Calculated properties

## Ag5 Cu3 [P4/mmm, tetragonal], -0.75% uniaxial strain along [110]
PBEsol results
theoretical band gap: 0.00 eV

## Ba2 I1 N2 [C2/c, monoclinic]
r2SCAN results
formation energy: -1.24 eV/atom

## Ge3 Mo1 Si1 Ti1 [C2, monoclinic]
SCAN results
density of states within about 0.2 eV of the Fermi level: 0.416 states/eV per atom

## Ag1 Cd2 Cu1 La2 P4 [Cm, monoclinic]
r2SCAN results
mean distance from the Cd site to its 4 nearest neighbours: 2.632 Å

## Pt3 Si2 Sn1 Ti3 [Imm2, orthorhombic]
PET-OMat-S (machine-learned potential) results
remark: without LO-TO splitting
highest zone-center phonon: 340 cm-1

## Al1 In3 P4 [Pmm2, orthorhombic], on the lattice of In3AlAs4
HSE06 results
theoretical band gap: 1.27 eV
experimental value: Al1 In3 P4 (alloy, P63mc): band gap 2.05 eV (nanostructure, 300 K, cathodoluminescence)

## CoSi [Immm], +2.25% shear strain between [010] and [001]
r2SCAN+rVV10 results
theoretical band gap: 0.00 eV

## Ge [Cmcm, orthorhombic]
PBEsol results
lowest optical phonon at the zone centre (negative if imaginary): 30.55 cm⁻¹
mean lattice thermal conductivity at 300 K: 18.98 W/(m K)
mean lattice thermal conductivity at 300 K with a single isotope of each element: 20.18 W/(m K)
experimental value: Ge (Fd-3m): thermal conductivity 60 W/(m K) (300 K, handbook value)